{"formula": "TiPtZn", "sg": "P-3m1", "xc": "r2SCAN", "width of the hyperbolic region [eV]": 0.00, "mean imaginary part of the interband dielectric function from 800 to 2500 nm": 50}
{"formula": "Pd₂PtAg₆", "sg": "C2/m", "xc": "r2SCAN", "mean imaginary part of the interband dielectric function from 800 to 2500 nm": 28}
{"formula": "La₃Ru₂Ga₄", "sg": "C2/m", "case": "Ru-99 Mossbauer data", "xc": "r2SCAN", "chemical isomer shift of Ru relative to ruthenium metal [mm/s]": -0.31, "electric quadrupole interaction parameter eQV_zz for ruthenium [mm/s]": -0.44, "EFG Vzz (Ru) [×10²¹ V/m²]": -5.65, "Ru quadrupolar asymmetry parameter ηQ": 0.57}
{"formula": "La₂Mg₄IrAu", "sg": "Amm2", "xc": "r2SCAN", "width of the hyperbolic region [eV]": 0.00, "mean imaginary part of the interband dielectric function from 800 to 2500 nm": 34}
{"formula": "Pd₈GaAs₂", "sg": "Immm", "xc": "r2SCAN", "CIE L*": 81, "a* coordinate in CIELAB color space": -2, "b* value": 5, "CIELAB chroma C*": 6}
{"formula": "MgSc₃Zr₂N₆", "sg": "C2/m", "xc": "r2SCAN", "formation energy from the elements [eV atom⁻¹]": -2.0}
{"formula": "PtSi₂", "sg": "Cmce", "xc": "r2SCAN", "nearest-neighbour Si–Si distance [Å]": 2.40, "minimum Pt–Si interatomic distance [Å]": 2.46}
{"formula": "Hf₂RuGa₃", "sg": "P6₃/mmc", "xc": "r2SCAN", "interband imaginary permittivity ε″ at 3 eV": 16, "interband imaginary permittivity ε″ at 5 eV": 12}
{"formula": "HfRhPd₂", "sg": "P4/mmm", "xc": "r2SCAN", "⟨q_Bader⟩(Hf) [e]": 1.81, "⟨q_Bader⟩(Rh) [e]": -0.64, "⟨q_Bader⟩(Pd) [e]": -0.58}
{"formula": "K₂PuSe₃", "sg": "C2/m", "xc": "r²SCAN+rVV10", "net magnetic moment μ [Bohr magnetons per atom]": 0.0}
{"formula": "Fe₂CoZnC", "sg": "C2/m", "xc": "r2SCAN", "unscreened plasma frequency [eV]": 1.50, "RMS Fermi velocity [×10⁵ m/s]": 1.72, "resistivity–mean free path product (ρλ) [×10⁻¹⁶ Ω m²]": 41.4, "ħω_p,min [eV]": 1.28, "maximum plasma frequency [eV]": 1.75, "best-axis ρλ [×10⁻¹⁶ Ω m²]": 31.1}
{"formula": "Sc₄RuIr₂Sn", "sg": "R-3m", "xc": "r2SCAN", "cell volume per atom [Å^3/atom]": 18}
{"formula": "Al6Ge5", "sg": "R-3c", "xc": "r2SCAN", "G [GPa]": 50.1, "Young modulus [GPa]": 123, "Poisson ratio (ν)": 0.22, "density [g/cm3]": 3.95, "bulk modulus −V(∂P/∂V) [GPa]": 73.8, "universal anisotropy factor AU": 0.16}
{"formula": "BaMgGa2Si", "sg": "Imm2", "xc": "r2SCAN", "wavelength of the dip in reflectivity [nm]": 690, "reflectivity at the dip [%]": 50}
{"formula": "YSnSe", "sg": "P4/nmm", "xc": "r²SCAN+rVV10", "computed bandgap energy [eV]": 0.0}
{"formula": "SrPdPtBi₂", "sg": "P2₁/m", "xc": "r²SCAN+rVV10", "formation energy from the elements [eV atom⁻¹]": -0.6}
{"formula": "FrVMo₂O₈", "sg": "P-3m1", "xc": "r²SCAN+U", "largest local spin moment inside an integration sphere [μ_B]": 1.47}
{"formula": "FeCo₂Ga₄", "sg": "I4/mmm", "xc": "r2SCAN", "reflectance at 450 nm [%]": 47, "reflectance at 550 nm [%]": 47, "reflectance at 633 nm [%]": 52, "reflectance at 650 nm [%]": 54}
{"formula": "SrGa2Te4", "sg": "Cccm", "xc": "HSE06", "computed bandgap energy [eV]": 1.1, "lab value": "SrGa2Te4 (I4/mcm): band gap = 0.93 eV (powder, 295 K, diffuse reflectance)"}
{"formula": "ordered Mg₃In₀.₅Ga₀.₅", "sg": "P4/mmm", "xc": "r2SCAN", "ε1 at 633 nm": -29, "optical dielectric constant (imaginary part, 633 nm)": 17}
{"formula": "Au2InAl", "sg": "R-3m", "xc": "r2SCAN", "interband imaginary permittivity ε″ at 0.5 eV": 108, "interband imaginary permittivity ε″ at 0.75 eV": 60, "interband imaginary permittivity ε″ at 1 eV": 38, "interband imaginary permittivity ε″ at 1.25 eV": 29, "interband imaginary permittivity ε″ at 1.5 eV": 31, "interband imaginary permittivity ε″ at 2 eV": 20}
{"formula": "Rb4Au7Sn2", "sg": "R-3m", "xc": "r2SCAN", "cell volume per atom [Å^3/atom]": 30, "lab value": "volume = 29.88 Å³/atom (diffraction)"}
{"formula": "La5Fe2Cu", "sg": "I4/mcm", "xc": "r2SCAN", "cell volume per atom [Å^3/atom]": 27}
{"formula": "lead telluride", "sg": "Pm-3m", "xc": "r²SCAN+rVV10", "orbital-resolved DOS at EF for Pb 6s (eV⁻¹ per Pb atom)": 0.036, "orbital-resolved DOS at EF for Pb 6p (eV⁻¹ per Pb atom)": 0.25, "orbital-resolved DOS at EF for Te 5s (eV⁻¹ per Te atom)": 0.003, "orbital-resolved DOS at EF for Te 5p (eV⁻¹ per Te atom)": 0.86}